Calculated properties

## Nb2CN (C2/m), (100) slab, thickness t = 13.4 Å
RPBE results
work function: 3.12 eV

## WMo2Si6 (C222), (001) slab, thickness t = 6.6 Å
PBE results
work function: 4.30 eV

## CoB, thin (100)-oriented layer, ~8 Å thick, outermost Co replaced by Ni
LDA results
work function: 4.89 eV

## TiNbO4 (Cmmm), (010) slab, thickness t = 10.2 Å
WC results
work function: 4.52 eV

## VSe (P6_3/mmc), (11-20) slab, thickness t = 5.5 Å
r2SCAN+rVV10 results
remark: not the ground state
work function: 4.42 eV

## Cu2SnBi (P-6m2), (11-20) surface, 4.2 Å film
MS2 results
work function: 4.53 eV

## Ti2Mo2CN (I-4m2), (100) slab, thickness t = 8.5 Å
RPBE results
work function: 3.32 eV

## B2 TiZn, (110) slab, thickness t = 4.4 Å
PBE results
work function: 4.30 eV

## HfTaTe4 (P2/m), two-dimensional crystal, number of layers: 1
rev-vdW-DF2 results
work function: 4.64 eV

## FeI2 (P-3m1), two-dimensional crystal, thickness of 3 layers
rev-vdW-DF2 results
work function: 5.15 eV

## HfPdAl (F-43m), (110) slab, thickness t = 10.9 Å
LDA results
work function: 4.24 eV

## InAlAsSb (R3m), (11-20) surface, 7.9 Å film
WC results
work function: 3.95 eV

## B19 TiAu, (110) slab, thickness t = 6.1 Å
RPBE results
work function: 3.84 eV

## rock-salt NbC (Fm-3m), (001) slab, thickness t = 9.0 Å
PBEsol results
work function: 3.70 eV
measured: NbC (Fm-3m): work function = 3.8 eV

## W2MoSi6 (C222), (001) slab, thickness t = 6.6 Å
HSEsol results
work function: 4.41 eV

## NiAgCu2 (P4mm), (110) surface, 5.7 Å film
r2SCAN results
work function: 4.70 eV

## anti-CdI2-type Ti2O (P-3m1), (11-20) slab, thickness t = 4.4 Å
PBE results
work function: 3.23 eV

## D023 TiAl3 (I4/mmm), (100) surface, 7.8 Å film
r2SCAN results
work function: 4.42 eV

## PtCoOSe (R3m), (11-20) surface, 7.7 Å film
PBEsol results
work function: 4.95 eV

## RuRh (R-3m), (11-20) slab, thickness t = 8.1 Å
PBE results
work function: 4.37 eV

## Fe2SeS, sheet
WC results
remark: doubtful
work function: 4.59 eV

## W3Ge2Si4 (C2/m), (100) surface, 5.9 Å film
PBE results
work function: 4.74 eV

## δ-WN (P-6m2), (11-20) slab, thickness t = 7.1 Å
LDA results
work function: 4.56 eV
measured: WN (phase not stated): work function = 5 eV

## graphite (C) (P63/mmc), sheet, 1 layer
rVV10 results
remark: doubtful
work function: 4.29 eV
measured: C (graphene, P63/mmc): work function = 4.6 eV (monolayer)